crystal & space group & system & functional & remark & result & observed \\
\hline
LaAl2 & P42/mmc & - & r2SCAN & - & volume 25.7 Å³ per atom & - \\
WCrF₆ & R32, No. 155 & - & r2SCAN+U & - & bulk modulus 35 GPa & - \\
V7W2Ge & Cmmm & - & r2SCAN & - & computed band gap 0.00 eV & - \\
Zn₃O₅C & P2/m, No. 10 & - & r2SCAN+rVV10 & - & density 5.37 g/cm³; energy above competing phases 62 meV/atom; cohesive energy 4.58 eV/atom & - \\
Ta₂S₅ & C2/m, No. 12 & - & rev-vdW-DF2 & - & density 5.85 g/cm³; energy above competing phases 52 meV/atom & - \\
Lu3Co4Tl3 & Cmmm & - & r2SCAN & the magnetic order is undecided & magnetic moment 0.68 μB per atom & - \\
MnNaAs & P4/nmm, No. 129 & - & r2SCAN & - & largest atomic moment 3.96 μB; magnetisation 0.00 T; lead of parallel spins over the best other order -460 meV per magnetic atom & ordered moment = 4.01 μB (powder, for Mn, 14 K, neutron diffraction) \\
Hg₃As₄O₁₂Cl₂ & P1̄, No. 2 & - & r2SCAN+rVV10 & - & bulk modulus 44 GPa & - \\
MoLiAsS & R3m, No. 160 & - & r2SCAN+rVV10 & - & magnetic moment 0.00 μB per atom & - \\
FeRhSb & F-43m & - & r2SCAN & - & bulk modulus 142 GPa & - \\
In₂FeCoO₆ & P3m1, No. 156 & - & r2SCAN+U & - & bulk modulus 187 GPa & - \\
Zn₃CuMg & P3₁, No. 144 & - & r2SCAN & - & density 6.45 g/cm³; energy above competing phases 12 meV/atom; cohesive energy 2.15 eV/atom; states at Fermi level 0.21 per eV per atom & - \\
BaB₂C₄ & P6̄, No. 174 & - & r2SCAN & - & magnetic moment 0.00 μB per atom & - \\
TiCsTe₂ & R3̄m, No. 166 & (112̄3) surface plane & r2SCAN & - & surface energy 0.11 J/m² & - \\
Cs₉C₂N₂I₇ & Immm, No. 71 & - & r2SCAN & - & formation energy -1.34 eV per atom & - \\
V₂HfCr₃Te₆ & P3̄1m, No. 162 & - & r2SCAN+rVV10 & - & magnetic moment 0.67 μB per atom & - \\
In₂FeTe₄ & Cm, No. 8 & - & r2SCAN & - & volume 34.5 Å³ per atom & - \\
AuSiP₂ & I4̄2d, No. 122 & - & a learned potential, on a structure that the potential relaxed and DFT didn't & - & volume by a learned potential, on a structure that it relaxed and DFT didn't 19.17 Å³ per atom; formation energy by a learned potential, on a structure that it relaxed and DFT didn't -0.004 eV per atom; energy above rivals by a learned potential, on a structure that it relaxed and DFT didn't 130 meV per atom & - \\
Cs8CrO5(N3)3F & P1 & - & r2SCAN+rVV10 & - & shear modulus 4 GPa; Young's modulus 12 GPa & - \\
CoSbO3 & P-3 & - & r2SCAN+U+rVV10 & - & largest atomic moment 2.59 μB; magnetisation 0.00 T; lead of parallel spins over the best other order -13 meV per magnetic atom & - \\
TaFe₃Se₅ & P3m1, No. 156 & - & r2SCAN+rVV10 & - & density 6.52 g/cm³; energy above competing phases 138 meV/atom; cohesive energy 4.50 eV/atom; states at Fermi level 0.42 per eV per atom & - \\
Al₂Si₂O₇ & P1̄, No. 2 & (010) surface plane & r2SCAN & - & surface energy 1.15 J/m² & - \\
CaSrSi & Pnma, No. 62 & - & r2SCAN & - & formation energy -0.55 eV per atom & - \\
IrOF₄ & P1̄, No. 2 & - & r2SCAN & - & density 5.42 g/cm³; cohesive energy 3.66 eV/atom & - \\